Calculations on Cu<sub>2</sub>CsI<sub>3</sub> (Cmcm) (+2.25% biaxial strain in the (010) plane, other dimensions held) with GGA-PBEsol yield a calculated E<sub>g</sub>^dir of 2.063 eV.
With SevenNet-0 (machine-learned potential), we obtain for Hf<sub>3</sub>CaBa<sub>2</sub>O<sub>9</sub> (P-3m1) an enthalpy of formation of -3.37 eV atom⁻¹.
With GGA-PBE, we obtain for ordered ZnS<sub>0.5</sub>Se<sub>0.5</sub> (P-4m2) (+3% biaxial strain in the (001) plane) a lowest zone-centre optic mode frequency (negative when imaginary) of 83.40 1/cm, a mean electronic dielectric constant ε<sub>∞</sub> of 6.707 and a direction-averaged n(0) of 2.590.
With GGA-PBE, we obtain for AlTi (P4/nmm) (+3% uniaxial strain along [110], other dimensions held) a calculated bandgap of 0.00 eV. As measured, unstrained AlTi (P4/mmm) has a band gap of 0 eV (metallic, no gap).